{"compound": "SrCaO2", "space_group": "P4/mmm", "system": "neutral O vacancy (next to 4 Ca and 2 Sr), 32-atom cell", "method": "DD-r2SCANH", "theoretical maximum bandgap in the neighbourhood of the Fermi energy [eV]": 3.439, "theoretical gap between the highest occupied and lowest unoccupied levels [eV]": 2.458}
{"compound": "Rb2PdO2", "space_group": "Cmc21", "system": "Cs_Rb (4-fold site), 1/12 substitution", "method": "HSE06 hybrid DFT", "theoretical maximum bandgap in the neighbourhood of the Fermi energy [eV]": 3.016, "theoretical gap between the highest occupied and lowest unoccupied levels [eV]": 3.016}
{"compound": "SrPS3", "space_group": "P21/c", "system": "Sn substituting for P, 25% Sn", "method": "rMGGAC", "theoretical maximum bandgap in the neighbourhood of the Fermi energy [eV]": 2.788, "theoretical gap between the highest occupied and lowest unoccupied levels [eV]": 0.547}
{"compound": "NbVO5", "space_group": "Pnma", "system": "Ta_Nb, 1/4 substitution", "method": "HSE06 hybrid DFT", "theoretical maximum bandgap in the neighbourhood of the Fermi energy [eV]": 3.417, "theoretical gap between the highest occupied and lowest unoccupied levels [eV]": 3.417}
{"compound": "Ba2AuO2Cl", "space_group": "R-3m", "system": "Br_Cl, 1/7 substitution", "method": "DD-RSH-CAM", "theoretical maximum bandgap in the neighbourhood of the Fermi energy [eV]": 5.136, "theoretical gap between the highest occupied and lowest unoccupied levels [eV]": 5.136}
{"compound": "cubic In2Ge2O7", "system": "Cu_Ge, 1/8 substitution", "lab value": "undoped In2Ge2O7 (C2/m): band gap = 4.43 eV", "method": "SCAN0", "remark": "doubtful", "theoretical maximum bandgap in the neighbourhood of the Fermi energy [eV]": 1.953}
{"compound": "Ca2MgO3", "space_group": "P-3m1", "system": "As_O (next to 3 Ca and 3 Mg), 1/12 substitution", "method": "r2SCAN+rVV10", "theoretical maximum bandgap in the neighbourhood of the Fermi energy [eV]": 2.270, "theoretical gap between the highest occupied and lowest unoccupied levels [eV]": 0.190}
{"compound": "Mg2Cd2ZnTe5", "space_group": "Cm", "system": "Mg_Zn^{0}, simulation box of 40 atoms", "method": "DFT-LDA", "theoretical maximum bandgap in the neighbourhood of the Fermi energy [eV]": 1.033, "theoretical gap between the highest occupied and lowest unoccupied levels [eV]": 1.033}
{"compound": "In2STe2", "space_group": "Cm", "method": "HSE06 hybrid DFT", "theoretical maximum bandgap in the neighbourhood of the Fermi energy [eV]": 1.916, "theoretical gap between the highest occupied and lowest unoccupied levels [eV]": 1.916}
{"compound": "orthorhombic AgCNS", "lab value": "AgCNS (C2/c): band gap = 3.4 eV (powder, nanostructure, diffuse reflectance)", "method": "HISS", "theoretical maximum bandgap in the neighbourhood of the Fermi energy [eV]": 3.956, "theoretical gap between the highest occupied and lowest unoccupied levels [eV]": 3.956}
{"compound": "Bi2InSe4Cl", "space_group": "C2/m", "system": "V_Bi^{0}, simulation box of 24 atoms", "method": "rev-vdW-DF2", "remark": "doubtful", "theoretical maximum bandgap in the neighbourhood of the Fermi energy [eV]": 0.318}
{"compound": "LiCa2TcH6", "space_group": "Fm-3m", "method": "DFT-LDA", "theoretical maximum bandgap in the neighbourhood of the Fermi energy [eV]": 1.856, "theoretical gap between the highest occupied and lowest unoccupied levels [eV]": 1.856}
{"compound": "YSc2In3N6", "space_group": "P4mm", "method": "r2SCAN0", "theoretical maximum bandgap in the neighbourhood of the Fermi energy [eV]": 2.453, "theoretical gap between the highest occupied and lowest unoccupied levels [eV]": 2.453}
{"compound": "Zn4SSe2Te", "space_group": "Amm2", "system": "Al_Zn (next to 2 Se and 2 Te), 1/16 substitution", "method": "r2SCAN-L", "theoretical maximum bandgap in the neighbourhood of the Fermi energy [eV]": 1.118, "theoretical gap between the highest occupied and lowest unoccupied levels [eV]": 0.000}
{"compound": "FrIBrCl", "space_group": "R3m", "system": "Se_I, 1/8 substitution", "method": "PBE0", "remark": "doubtful", "theoretical maximum bandgap in the neighbourhood of the Fermi energy [eV]": 1.994, "theoretical gap between the highest occupied and lowest unoccupied levels [eV]": 1.994}
{"compound": "CuAl3As2Se2", "space_group": "P-4m2", "method": "HSE06 hybrid DFT", "theoretical maximum bandgap in the neighbourhood of the Fermi energy [eV]": 2.068, "theoretical gap between the highest occupied and lowest unoccupied levels [eV]": 2.068}
{"compound": "Hf3S2Se3Te", "space_group": "Cm", "method": "optB88-vdW", "theoretical maximum bandgap in the neighbourhood of the Fermi energy [eV]": 0.272, "theoretical gap between the highest occupied and lowest unoccupied levels [eV]": 0.272}
{"compound": "Tl3BO3", "space_group": "P63/m", "system": "V_O^{0}, simulation box of 28 atoms", "method": "HSE06 hybrid DFT", "theoretical maximum bandgap in the neighbourhood of the Fermi energy [eV]": 1.021, "theoretical gap between the highest occupied and lowest unoccupied levels [eV]": 0.401}
{"compound": "ZrSn2O6", "space_group": "P-31m", "system": "V_Sn^{0}, simulation box of 27 atoms", "method": "DFT (PBEsol)", "theoretical maximum bandgap in the neighbourhood of the Fermi energy [eV]": 3.042, "theoretical gap between the highest occupied and lowest unoccupied levels [eV]": 0.000}
{"compound": "ferroelectric LiNbO3", "system": "Sn_Li, 1/8 substitution", "lab value": "undoped LiNbO3 (R3c): band gap = 4.0 eV (approximate value)", "method": "HSE06 hybrid DFT", "theoretical maximum bandgap in the neighbourhood of the Fermi energy [eV]": 2.293, "theoretical gap between the highest occupied and lowest unoccupied levels [eV]": 0.000}
{"compound": "ZnSnPSb", "space_group": "Cc", "system": "Si substituting for P, 25% Si", "method": "r2SCAN meta-GGA", "theoretical maximum bandgap in the neighbourhood of the Fermi energy [eV]": 0.294, "theoretical gap between the highest occupied and lowest unoccupied levels [eV]": 0.000}
{"compound": "Ca2SnO4", "space_group": "Pbam", "system": "Zn_Sn, 1/4 substitution", "lab value": "undoped Ca2SnO4 (Pbam): band gap = 5.05 eV", "method": "DFT (PBEsol)", "remark": "doubtful: the moment doesn't fit the electron count, so bands are partly filled on this k-mesh", "theoretical maximum bandgap in the neighbourhood of the Fermi energy [eV]": 2.528, "theoretical gap between the highest occupied and lowest unoccupied levels [eV]": 0.000}
{"compound": "AgC4N3", "space_group": "Ima2", "system": "Be substituting for Ag, 1 in 4", "method": "r2SCAN+D3(BJ)-ATM", "theoretical maximum bandgap in the neighbourhood of the Fermi energy [eV]": 2.224, "theoretical gap between the highest occupied and lowest unoccupied levels [eV]": 0.539}
{"compound": "baddeleyite-type TiO2", "system": "Ge_O (3-fold site), 12.5% Ge doping", "lab value": "TiO2 (TiO2(B)): band gap = 3.0 eV (n-type)", "method": "r2SCAN meta-GGA", "theoretical maximum bandgap in the neighbourhood of the Fermi energy [eV]": 1.510, "theoretical gap between the highest occupied and lowest unoccupied levels [eV]": 0.196}
{"compound": "MgBi4O8", "space_group": "P-1", "system": "F_O (next to 3 Bi), 6.25% F doping", "method": "CAM-B3LYP", "remark": "doubtful: the run may have ended in a false, metastable or unconverged electronic or spin state", "theoretical maximum bandgap in the neighbourhood of the Fermi energy [eV]": 0.845, "theoretical gap between the highest occupied and lowest unoccupied levels [eV]": 0.000, "total spin magnetic moment of the cell [Bohr magnetons]": 0.250, "max. atomic spin moment m_s [Bohr magnetons]": 0.054}
{"compound": "Ba4P2S", "space_group": "I41/amd", "system": "N_P, 1/8 substitution", "method": "r2SCAN+SOC", "theoretical maximum bandgap in the neighbourhood of the Fermi energy [eV]": 1.256, "theoretical gap between the highest occupied and lowest unoccupied levels [eV]": 1.256}
{"compound": "CdZn6S7", "space_group": "R3m", "system": "Hg_Zn (site 2 of 6), 1/18 substitution", "method": "B1WC", "theoretical maximum bandgap in the neighbourhood of the Fermi energy [eV]": 2.522, "theoretical gap between the highest occupied and lowest unoccupied levels [eV]": 2.522}
{"compound": "BaW2O6", "space_group": "C2/m", "system": "K_Ba, 1/4 substitution", "method": "HSE06 hybrid DFT", "theoretical maximum bandgap in the neighbourhood of the Fermi energy [eV]": 1.827, "theoretical gap between the highest occupied and lowest unoccupied levels [eV]": 0.000}
{"compound": "MgCd2Zn3Te6", "space_group": "Pmm2", "system": "neutral Cd-on-Te antisite (site 3 of 6), 24-atom cell", "method": "DSH", "theoretical maximum bandgap in the neighbourhood of the Fermi energy [eV]": 1.244, "theoretical gap between the highest occupied and lowest unoccupied levels [eV]": 0.000}
{"compound": "GaAlS3", "space_group": "R32", "system": "Se substituting for S (site 1 of 2), 1 in 24", "method": "CAM-B3LYP", "theoretical maximum bandgap in the neighbourhood of the Fermi energy [eV]": 5.113, "theoretical gap between the highest occupied and lowest unoccupied levels [eV]": 5.113}
{"compound": "KInO2", "space_group": "R-3m", "system": "Si substituting for In, 1 in 7", "method": "EV93", "theoretical maximum bandgap in the neighbourhood of the Fermi energy [eV]": 2.477, "theoretical gap between the highest occupied and lowest unoccupied levels [eV]": 0.000}
{"compound": "TaV3O10", "space_group": "P-4m2", "system": "N_O (next to 1 V), 5% N doping", "method": "HSE06+D3(BJ)", "theoretical maximum bandgap in the neighbourhood of the Fermi energy [eV]": 2.108, "theoretical gap between the highest occupied and lowest unoccupied levels [eV]": 2.108, "total spin magnetic moment of the cell [Bohr magnetons]": 1, "max. atomic spin moment m_s [Bohr magnetons]": 0.577}